Simulation summary

## Nb2O5 (C2/m), +1.6% uniaxial strain along [100], other dimensions held
DFT (r2SCAN) results
remark: without LO-TO splitting
highest-frequency Γ mode without LO–TO splitting: 954 1/cm
lab value: unstrained Nb2O5 (N, C2/m): highest zone-centre phonon 995 cm⁻¹ (298 K)

## S (Cmcm), at 8 GPa
HSE06+D3 results
remark: without LO-TO splitting
highest-frequency Γ mode without LO–TO splitting: 794 1/cm
lab value: S (Fddd) at ambient pressure: highest zone-centre phonon 476.8 cm⁻¹ (vibrational spectroscopy below 20 K)

## RuB (P-6m2), +2% biaxial strain in the (10-10) plane
DFT (PBEsol) results
remark: without LO-TO splitting
highest-frequency Γ mode without LO–TO splitting: 526 1/cm

## W2AgCuAl8 (P312)
DFT (PBEsol) results
remark: without LO-TO splitting
highest-frequency Γ mode without LO–TO splitting: 380 1/cm

## CdSnSe2 (P4/mmm)
vdW-DF2 results
remark: without LO-TO splitting
highest-frequency Γ mode without LO–TO splitting: 105 1/cm

## Al2In (C2/m)
PET-OMat-S (machine-learned potential) results
remark: without LO-TO splitting
highest-frequency Γ mode without LO–TO splitting: 259 1/cm

## Cs2LaAgI6 (P-3m1)
DFT (PBEsol) results
remark: without LO-TO splitting
highest-frequency Γ mode without LO–TO splitting: 151 1/cm

## SnF4 (I-43m)
r2SCAN+D3(BJ) results
remark: without LO-TO splitting
highest-frequency Γ mode without LO–TO splitting: 603 1/cm

## ordered Mg0.25Cd0.25Zn0.5Se0.5S0.5 (C2), -0.75% biaxial strain in the (001) plane
MACE-MPA-0 (machine-learned potential) results
remark: without LO-TO splitting
highest-frequency Γ mode without LO–TO splitting: 322 1/cm

## Y3Rh2Ag (P4/mmm), -1.5% biaxial strain in the (001) plane
PET-OMAD-S (machine-learned potential) results
remark: without LO-TO splitting
highest-frequency Γ mode without LO–TO splitting: 184 1/cm

## NbRuNiAl (I-4m2), at 4 GPa
DFT (PBEsol) results
remark: without LO-TO splitting
highest-frequency Γ mode without LO–TO splitting: 351 1/cm

## MoSiC2 (R3m)
PET-MAD-S 1.6 (machine-learned potential) results
remark: without LO-TO splitting
highest-frequency Γ mode without LO–TO splitting: 766 1/cm

## ordered W0.4Mo0.6 (R-3m)
PET-OMat-S (machine-learned potential) results
remark: without LO-TO splitting
highest-frequency Γ mode without LO–TO splitting: 236 1/cm

## MgO (Pm-3n)
PET-OMAD-S (machine-learned potential) results
remark: without LO-TO splitting
highest-frequency Γ mode without LO–TO splitting: 677 1/cm
lab value: MgO (rocksalt, Fm-3m): highest zone-centre phonon 396 cm⁻¹ (single crystal, 300 K, infrared spectroscopic ellipsometry)

## MgLu2HfO6 (R-3)
hybrid DFT (HSE06) results
remark: without LO-TO splitting
highest-frequency Γ mode without LO–TO splitting: 681 1/cm

## RbCdInBr6 (P312), on the lattice of RbCdInCl6
DFT (r2SCAN) results
remark: without LO-TO splitting
highest-frequency Γ mode without LO–TO splitting: 212 1/cm

## GaSBr (C2/m)
BEEF-vdW results
remark: without LO-TO splitting
highest-frequency Γ mode without LO–TO splitting: 350 1/cm

## In2Al2N3As (Cmm2)
MACE-MPA-0 (machine-learned potential) results
remark: without LO-TO splitting
highest-frequency Γ mode without LO–TO splitting: 573 1/cm

## Pb2C (I-4m2)
DFT (PBEsol) results
remark: without LO-TO splitting
highest-frequency Γ mode without LO–TO splitting: 520 1/cm

## ZrTe (P4/nmm)
r2SCAN+D3(BJ) results
remark: without LO-TO splitting
highest-frequency Γ mode without LO–TO splitting: 204 1/cm

## Sn3Ge4C (P3m1), at 1.5 GPa
GFN1-xTB (tight binding) results
remark: without LO-TO splitting
highest-frequency Γ mode without LO–TO splitting: 676 1/cm

## Ba2AlNbO6 (Fm-3m), +1% uniaxial strain along [111]
DFT (PBEsol) results
remark: without LO-TO splitting
highest-frequency Γ mode without LO–TO splitting: 753 1/cm

## La3AuCu2 (P4/mmm)
PET-OMAD-S (machine-learned potential) results
remark: without LO-TO splitting
highest-frequency Γ mode without LO–TO splitting: 113 1/cm

## TiN2O6F2 (P-3)
r2SCAN+D3(BJ) results
remark: without LO-TO splitting
highest-frequency Γ mode without LO–TO splitting: 1045 1/cm